{"formula": "monoclinic Ni2V2O7", "sg": "C2/c", "xc": "SOGGA", "remark": "not the ground state", "magnetic moment [μB per atom]": 0.36}
{"formula": "rhombohedral W3VCrN5", "sg": "R3m", "case": "at 1.5 GPa", "xc": "PET-OMat-S (machine-learned potential)", "remark": "not the ground state", "average volume per atom [Å³ per atom]": 9.6}
{"formula": "LiAuH2", "sg": "R-3m", "xc": "GGA-PBEsol", "remark": "without LO-TO splitting", "highest phonon wavenumber at q = 0 (without LO–TO splitting) [cm-1]": 2005}
{"formula": "cubic ordered SrTe0.75S0.25", "sg": "Pm-3m", "xc": "PET-OMat-S (machine-learned potential)", "average volume per atom [Å³ per atom]": 35.7}
{"formula": "TaMoReSe6", "sg": "Cm", "xc": "SevenNet-0+D3(BJ) (machine-learned potential)", "heat of formation [eV/atom]": -0.61}
{"formula": "beta-CuCNS", "sg": "R3m", "case": "-3% biaxial strain in the (10-10) plane", "observed": "unstrained CuCNS (Pbca): volume = 16.53 Å³/atom (diffraction)", "xc": "WC", "average volume per atom [Å³ per atom]": 16.7}
{"formula": "tetragonal Ir2ZnAl", "sg": "P4_2/mmc", "xc": "GGA-PBEsol", "average volume per atom [Å³ per atom]": 13.3}
{"formula": "AlPSnS", "sg": "P3m1", "xc": "DFT-LDA", "minimum optical phonon frequency ω_min at the Γ point (imaginary modes negative) [cm-1]": 70.77}
{"formula": "trigonal Sr2CdZnO2Se2", "sg": "P3m1", "case": "on the lattice of Sr2CdZnO2S2", "xc": "HSE", "bulk modulus [GPa]": 80}
{"formula": "tetragonal Na3NiO2", "sg": "P4_2/mnm", "case": "no spin", "xc": "mBEEF", "remark": "doubtful: the average over energy may be far from the value at the Fermi level itself, and can even change the other way", "near-Fermi-level density of states (DOS, window half-width ≈ 0.4 eV) [states/eV per atom]": 0.925}
{"formula": "cubic PtZn7", "sg": "Fm-3m", "case": "+1% biaxial strain in the (110) plane", "xc": "GGA-PBEsol", "near-Fermi-level density of states (DOS, window half-width ≈ 0.2 eV) [states/eV per atom]": 0.235}
{"formula": "rhombohedral Pd4AgCuAl2", "sg": "R-3m", "xc": "GGA-PBEsol", "mass per unit volume [g cm⁻³]": 9.565, "average nearest-neighbor distance [Å]": 2.574, "cell parameter a [Å]": 4.291, "unit-cell edge length c [Å]": 21.27, "⟨d⟩ from the Pd site to its 14 NNs [Å]": 2.815}
{"formula": "tetragonal Pb4CdTe5", "sg": "I4/mmm", "xc": "HSE", "heat of formation [eV/atom]": -0.44}
{"formula": "tetragonal Ti5WMn4", "sg": "P4/mmm", "case": "at 4 GPa", "xc": "optB86b-vdW", "near-Fermi-level density of states (DOS, window half-width ≈ 0.2 eV) [states/eV per atom]": 1.126}
{"formula": "hexagonal NaScSe2", "sg": "P6_3/mmc", "xc": "PET-OMAD-S (machine-learned potential)", "polycrystalline shear modulus in the Voigt-Reuss-Hill approximation [GPa]": 22.78, "E_Hill [GPa]": 58.60, "stiffness matrix element C11 [GPa]": 88.20, "stiffness matrix element C12 [GPa]": 28.82, "stiffness matrix element C13 [GPa]": 26.12, "stiffness matrix element C33 [GPa]": 74.78}
{"formula": "hexagonal NiWSb2", "sg": "P6_3/mmc", "xc": "GGA-PBEsol", "stiffness matrix element C33 [GPa]": 235.7, "stiffness matrix element C44 [GPa]": 118.4, "Poisson's ratio from the Hill-averaged bulk and shear moduli": 0.303, "longitudinal sound velocity v_l (polycrystalline) [km/s]": 4.609, "v_t (polycrystal) [km/s]": 2.451, "θ_D from elastic constants [K]": 308.9}
{"formula": "hexagonal MgZrTe2", "sg": "P6_3/mmc", "xc": "MACE-MPA-0+D3(BJ) (machine-learned potential)", "minimum optical phonon frequency ω_min at the Γ point (imaginary modes negative) [cm-1]": 53.99}
{"formula": "tetragonal Co2PdGeSi2", "sg": "P4/mmm", "case": "at 6 GPa", "xc": "r²SCAN", "near-Fermi-level density of states (DOS, window half-width ≈ 0.2 eV) [states/eV per atom]": 0.356, "near-E_F spin polarization [%]": -11.43, "highest spin magnetic moment among all atomic sites [μ_B]": 0.738}
{"formula": "cubic TaW2Cu", "sg": "Fm-3m", "xc": "r²SCAN", "remark": "doubtful", "Fermi velocity averaged over the Fermi surface [10⁵ m/s]": 2.292}
{"formula": "trigonal PdAg2CuIn2", "sg": "P3m1", "xc": "SevenNet-0 (machine-learned potential)", "average volume per atom [Å³ per atom]": 17.9}
{"formula": "MoAl5", "sg": "R32", "xc": "HSEsol", "remark": "without LO-TO splitting", "highest phonon wavenumber at q = 0 (without LO–TO splitting) [cm-1]": 418}
{"formula": "Y4LuP5", "sg": "I4/m", "xc": "OFR2", "average volume per atom [Å³ per atom]": 22.0}
{"formula": "Mg2TiVIr2Zn2", "sg": "P-4m2", "xc": "SevenNet-0 (machine-learned potential)", "heat of formation [eV/atom]": -0.35}
{"formula": "Al7P4Sb3", "sg": "R3m", "case": "on the lattice of Ga7P4Sb3", "xc": "rev-vdW-DF2", "calculated minimum direct band gap [eV]": 0.449}